mBJ gives monoclinic cesium tetrafluoroantimonate in C2, no. 5 a calculated smallest direct gap of 5.637 eV.

HSE06 hybrid DFT gives monoclinic ordered Cd0.4Hg0.6Se0.4Te0.2S0.4 in Pm, no. 6 (at a pressure of 4.5 GPa) a calculated smallest direct gap of 0.638 eV.

rVV10 predicts that urea (CH4N2O) (at a pressure of 1 GPa) has a calculated smallest direct gap of 4.757 eV. When CH4N2O (P-421m) at ambient pressure is measured, the optical gap is 6.18 eV (optical data).

HSE06+D3(BJ) gives GaBiS in C2/m a calculated smallest direct gap of 0.663 eV.

WC predicts that tetragonal Na2ZnSiSe4 in I-42m, no. 121 has a calculated smallest direct gap of 1.389 eV.

evGW0@r²SCAN predicts that hexagonal SnClI3 in P63mc, no. 186 has a calculated smallest direct gap of 4.400 eV.

revPBE0 predicts that orthorhombic ordered Cs2AgP0.5As0.5 in Amm2, no. 38 has a calculated smallest direct gap of 2.394 eV.

GW (G₀W₀@PBE) predicts that ε-FeSi in P213 (at 4 GPa) has a calculated smallest direct gap of 0.294 eV. In the lab, FeSi (cubic FeSi (B20), P213) at ambient pressure shows a smallest direct gap of 0.07 eV (single crystal, 7 K, spectroscopic ellipsometry).

GW (G₀W₀@HSE06) predicts that monoclinic BaSrCa4O6 in C2/m, no. 12 has a calculated smallest direct gap of 5.362 eV.

HSE06+D3 predicts that trigonal ZrSn3Se8 in P-3m1, no. 164 has a calculated smallest direct gap of 1.016 eV.

DFT (PBEsol) gives tetragonal Be2Zn3SSe4 in I-4m2, no. 119 a calculated smallest direct gap of 1.887 eV.

HSE06 hybrid DFT predicts that trigonal InGeP in P3m1, no. 156 (ε_biax = -0.75% in the (0001) plane) has a calculated smallest direct gap of 0.845 eV, an energy relative to the unstrained cell of 1.661 meV/atom and a mean in-plane stress, positive in tension of -1.221 GPa.